Simulation summary

orthorhombic SrMgGe in Pnma, orthorhombic, (001) face, t_film = 16.9 Å | r²SCAN | VBM depth below vacuum: 2.23 eV
FeCo4Pd3B8 in P1 | HISS | computed bandgap: 0.00 eV
cubic Na3NbSe4 in I-43m, cubic | MS2 | hole effective mass mh* harmonically averaged over directions: 0.704 m_e
tetragonal Ga4Al2P3As3 in P-4m2, tetragonal | PBEsol | Hill shear modulus: 45.88 GPa | Hill-averaged Young's modulus: 115.0 GPa | elastic stiffness constant C11: 147.9 GPa | elastic stiffness constant C12: 29.03 GPa
monoclinic WMo3Se4Te4 in Cm, monoclinic, ultrathin sheet, 2 ML | HSEsol | computed min. direct gap: 1.271 eV
monoclinic AlGa5Si6P6 in Cm, monoclinic | PBEsol | hole effective mass mh* harmonically averaged over directions: 0.271 m_e | Hill shear modulus: 54.41 GPa | Hill-averaged Young's modulus: 135.0 GPa | maximum zone-centre phonon frequency ω_max of the modelled cell: 500.8 cm⁻¹ | mixing enthalpy with respect to R3m AlSiP and R3m GaSiP: -2.128 meV per atom | isotropic Poisson ratio (VRH): 0.241
Nb17FeS18 in R3m | HSE06 | N(E) within ~0.4 eV of EF: 0.466 states/eV per atom
hexagonal BaRh2In in P63/mmc, hexagonal | BEEF-vdW | N(E) within ~0.2 eV of EF: 0.737 states/eV per atom
orthorhombic In2Ga2As3Sb in Pmm2, orthorhombic | HSE06 | computed max. energy gap near EF: 0.375 eV | computed HOMO-LUMO energy gap ΔEHL: 0.375 eV
VNiGa in P-6m2, (11-20) surface, 6.1 Å film | r²SCAN | work function φ: 4.80 eV
tetragonal La5RuSe4 in I4/m, tetragonal | r²SCAN | V/N: 28.8 Å³/atom
tetragonal Y4RuNi3 in P4/mmm, tetragonal, (110) face, t_film = 9.5 Å | HSE06 | computed bandgap: 0.00 eV
powellite (calcium molybdate), (001) face, t_film = 5.7 Å | r²SCAN | surface energy per unit area: 0.53 J m-2
orthorhombic Mg2SiO4 (magnesium orthosilicate) in Cmc21, orthorhombic, Sb-on-Si substitution, 1 out of 6 | HSE06 | computed max. energy gap near EF: 2.695 eV | computed HOMO-LUMO energy gap ΔEHL: 1.357 eV | total spin magnetic moment of the cell: 1 μB | largest local magnetic moment (spin contribution): 0.155 μB; vs experiment: undoped Mg2SiO4 (Pnma): optical gap = 8.4 eV (optical absorption and reflectivity)
trigonal Ti6In2O in P-3m1, trigonal, (10-10) face, t_film = 15.2 Å | PBEsol | surface energy per unit area: 1.79 J m-2
trigonal TaSi2 (tantalum disilicide) in P3112, trigonal, Ru-on-Si substitution, 1 out of 18 | LDA | N(E) within ~0.4 eV of EF: 0.381 states/eV per atom
hexagonal MgHfPd2 in P63/mmc, hexagonal, neutral Hf antisite on the Mg site, simulation box of 32 atoms | OFR2 | N(E) within ~0.4 eV of EF: 0.605 states/eV per atom
tetragonal InGaAsSb in P4mm, tetragonal, (110) face, t_film = 13.4 Å | PBEsol | work function φ: 4.36 eV
trigonal Ga4NP2As in P3m1, trigonal, (11-20) face, t_film = 9.3 Å | PBEsol (remark: doubtful: the reference from which the result counts may be unsound) | surface energy per unit area: 0.33 J m-2
monoclinic Sb2OSSe in C2/m, monoclinic | GW (G₀W₀@r²SCAN) | computed bandgap: 1.63 eV
triclinic Hf2ZrS4Se2 in P1, triclinic, Sc-on-Zr substitution, 1 out of 4 | BEEF-vdW (remark: doubtful: it relaxed to a cell whose proportions differ from the given one's by over 8%) | substitution energy: 0.22 eV
tetragonal GaSi2P in I-42d, tetragonal | LDA | heat of formation: -0.05 eV/atom
orthorhombic V3B3C in Cmcm, orthorhombic, (001) face, t_film = 7.4 Å | HSEsol | work function φ: 4.59 eV
monoclinic Pb4CdSe2STe2 in Cm, monoclinic | r²SCAN+rVV10 (remark: doubtful: it includes the strain energy of another functional's geometry) | mixing enthalpy with respect to R-3m Pb4CdSe3Te2 and R-3m Pb4CdS3Te2: 1.681 meV per atom